DFT results

wurtzite BeSe by PBE+D3 → volume 17 Å³ per atom
InGaN2 (P-4m2), -1% uniaxial strain along [100] by GFN1-xTB (tight binding) → volume 15 Å³ per atom
Y2InBN4 (Cm) by MACE-MPA-0 (machine-learned potential) → volume 18 Å³ per atom
Ti4AlN3 (#194) by SevenNet-l3i5 (machine-learned potential) → volume 11 Å³ per atom [experiment: volume = 11.33 Å³/atom (diffraction)]
δ-WN (P-6m2) by r²SCAN → volume 10 Å³ per atom [experiment: volume = 10.23 Å³/atom (diffraction)]
defect chalcopyrite ZnGa2Se4, ε_biax = -2% in the (001) plane by GGA-PBEsol → volume 23 Å³ per atom
LiBS2 (#160) by AM05 → volume 15 Å³ per atom
FeSe (P63/mmc), no spin by GGA-PBEsol → volume 14 Å³ per atom [experiment: FeSe (P63/mmc): volume = 17.02 Å³/atom (diffraction)]
HgZnS2 (#3), +1.2% [001] uniaxial strain by PET-OMAD-S (machine-learned potential) → volume 20 Å³ per atom
cubic perovskite BaTiO3, -2.4% [110] uniaxial strain by rigid-ion Morse (force field) → volume 13 Å³ per atom [experiment: unstrained BaTiO3 (Pm-3m): volume = 12.89 Å³/atom (diffraction)]
CuInI4 (P2/m), at 1.5 GPa by PBE+D3(BJ) → volume 31 Å³ per atom
WS2 (#194), +1% [11-20] uniaxial strain by PET-OMAD-S+D3(BJ) (machine-learned potential) → volume 17 Å³ per atom [experiment: unstrained WS2 (P63/mmc): volume = 17.68 Å³/atom (diffraction)]